When Fe2PtNi (space group P2/m) (+1.5% equibiaxial strain in (001)) is calculated with PET-OMat-S (machine-learned potential), the energy relative to the unstrained cell is 6.047 meV/atom and the mean in-plane stress, positive in tension is 4.889 GPa. We ran PBE+D3(BJ) on BiVS4 (space group P2/m) and found that its shortest distance from Bi to its first shell of neighbours is 2.719 Å and its longest distance from Bi to its first shell of neighbours is 2.721 Å. When Na2SO (space group P31m) (+2% equibiaxial strain in (0001)) is calculated with MACE-MPA-0 (machine-learned potential), the energy relative to the unstrained cell is 3.038 meV/atom and the mean in-plane stress, positive in tension is 1.314 GPa. We ran LDA on TaWCo6 (space group P-6m2) (+0.75% biaxial strain in the (0001) plane) and found that its lattice constant a is 5.070 Å, its lattice constant c is 4.016 Å, its density is 13.34 g/cm³, its mean distance to the nearest neighbour is 2.446 Å, its shortest distance from W to its first shell of neighbours is 2.515 Å and its longest distance from W to its first shell of neighbours is 2.536 Å. We ran PBEsol on KYSi2O6 (space group I-42m) and found that its calculated band gap is 3.67 eV. We ran rev-vdW-DF2 on MoVS4 (space group P-6m2) (under 2 GPa pressure) and found that its lattice constant a is 3.144 Å, its lattice constant c is 11.76 Å, its density is 4.537 g/cm³, its mean distance to the nearest neighbour is 2.371 Å, its shortest distance from Mo to its first shell of neighbours is 2.400 Å and its longest distance from Mo to its first shell of neighbours is 2.400 Å. We ran PBE on InBAsSb (space group R3m) and found that its density of states within about 0.2 eV of the Fermi level is 0.352 states/eV per atom and its mean Fermi velocity is 8.764 10⁵ m/s. We ran PBEsol on rock-salt PbTe (space group Fm-3m) and found that its bulk modulus is 45 GPa. Experiment gives it a bulk modulus of 45.6 GPa (rock salt, 0 K, ultrasonic wave velocity in single crystal). We ran PBE on VRuC (space group Pmma) and found that its volume is 10.5 Å³/atom. When Mo3TiS5Se3 (space group P3m1) is calculated with LDA, the density of states within about 0.4 eV of the Fermi level is 0.484 states/eV per atom. When PdNi7Ge4Si4 (space group Pm) (+1.6% [001] uniaxial strain, lateral dimensions fixed) is calculated with r2SCAN, the mean distance to the nearest neighbour is 2.312 Å, the shortest distance from Si to its first shell of neighbours is 2.253 Å and the longest distance from Si to its first shell of neighbours is 2.838 Å. When NaFeO2 (space group C2/m) is calculated with HSE06, the calculated band gap is 2.81 eV. When La2AlAs3 (space group P-6m2) is calculated with PBEsol, the density of states within about 0.2 eV of the Fermi level is 0.505 states/eV per atom. We ran PBEsol on Cu2ZnSiS4 (space group Pmn2_1) (-1.2% equibiaxial strain in (001)) and found that its calculated band gap is 1.41 eV. Measurements on unstrained Cu2ZnSiS4 (orthorhombic, wurtzite-derived, Pmn21) find a band gap of 3.04 eV. When LaFePtGe2 (space group I-4m2) (constrained to the LaFePtSi2 lattice) is calculated with PBE, the mean distance to the nearest neighbour is 2.571 Å and the mean distance from the Ge site to its 5 nearest neighbours is 2.449 Å. We ran SevenNet-0 (machine-learned potential) on rhombohedral perovskite KNbO3 (under 2 GPa pressure) (remark: without LO-TO splitting) and found that its highest zone-center phonon frequency is 568 cm-1. As measured, KNbO3 (R3m) at ambient pressure has a highest zone-centre phonon of 600 cm⁻¹ (A1(TO) frequency). When GeSi4C4Sn (space group R3m) (-0.8% equibiaxial strain in (0001)) is calculated with SevenNet-0 (machine-learned potential), the volume is 13.3 Å³/atom. We ran PW91 on CaMnBi2 (space group P4/nmm) and found that its net magnetic moment is 0.00 μB/atom. We ran PBEsol on a nanosheet of Ge2PBr (biaxially strained in plane by -1%) and found that its mean distance to the nearest neighbour is 2.479 Å, its height between the outermost atoms is 8.517 Å, its shortest distance from Br to its first shell of neighbours is 2.656 Å and its longest distance from Br to its first shell of neighbours is 2.656 Å. We ran MACE-MPA-0 (machine-learned potential) on Cd4Hg2S3Se3 (space group P3m1) and found that its elastic constant C44 is 11.66 GPa, its Poisson's ratio (Hill average) is 0.360, its longitudinal speed of sound in a polycrystal is 3.274 km/s, its transverse speed of sound in a polycrystal is 1.531 km/s and its elastic Debye temperature is 168.0 K. When WMoSe4 (space group Pmmn) (-0.5% biaxial strain in the (010) plane) is calculated with PBE+D3(BJ), the lattice constant a is 3.264 Å, the lattice constant b is 12.78 Å, the lattice constant c is 5.654 Å, the density is 8.388 g/cm³, the mean distance to the nearest neighbour is 2.528 Å and the shortest distance from Mo to its first shell of neighbours is 2.526 Å. When MnTe (space group P6_3/mmc) is calculated with PW91, the mean Fermi velocity is 3.327 10⁵ m/s and the largest spin moment on one atom is 3.732 μB. In experiments on MnTe (P63/mmc), the ordered moment is 5 μB (NiAs type, for Mn). When Mg6S5Se (space group P3m1) is calculated with PBEsol (remark: without LO-TO splitting), the highest zone-center phonon frequency is 405 cm-1. When CaZnO2 (space group C2/m) is calculated with LDA (remark: without LO-TO splitting), the highest zone-center phonon frequency is 527 cm-1. We ran PBE on diamond (C) and found that its shear modulus (Hill average) is 506.5 GPa, its Young's modulus (Hill average) is 1085 GPa, its elastic constant C11 is 1015 GPa, its elastic constant C44 is 552.8 GPa and its transverse speed of sound in a polycrystal is 12.14 km/s. When it is measured, the shear modulus is 535.1 GPa (single crystal, 0 K), the Young's modulus is 1140 GPa (single crystal, GHz ultrasonic interferometry), the C11 is 1079 GPa (diamond, single crystal, 298 K, adiabatic), the C44 is 577 GPa (cubic, single crystal) and the transverse speed of sound is 12.31 km/s (cubic, 298 K, quasi-isotropic). When SrCuNiAs2 (space group I-4m2) (+0.75% biaxial strain in the (110) plane) is calculated with PBEsol, the strain normal to the (110) plane is -0.703 %. We ran PBE on Fe3CoNi8 (space group P2/m) (-1.5% equibiaxial strain in (010)) and found that its net magnetic moment is 1.24 μB/atom. When BiCoS3 (space group P4mm) (-2% [001] uniaxial strain) is calculated with r2SCAN, the density of states within about 0.2 eV of the Fermi level is 0.777 states/eV per atom. We ran LDA on In5PAs4 (space group I-4m2) (+3% uniaxial strain along [110]) and found that its volume is 27.3 Å³/atom. When Nb4AsP3 (space group Pmm2) (+1% equibiaxial strain in (001)) is calculated with PET-OMat-S (machine-learned potential), the energy relative to the unstrained cell is 3.691 meV/atom and the mean in-plane stress, positive in tension is 3.359 GPa. When CuAl2 (space group Fm-3m) (constrained to the AuAl2 lattice) is calculated with WC, the density of states within about 0.2 eV of the Fermi level is 0.339 states/eV per atom and the mean Fermi velocity is 10.68 10⁵ m/s. We ran PBE on SiGe (space group R-3m) (+2% biaxial strain in (0001), no Poisson relaxation) and found that its mean distance to the nearest neighbour is 2.446 Å, its shortest distance from Si to its first shell of neighbours is 2.446 Å and its longest distance from Si to its first shell of neighbours is 2.449 Å.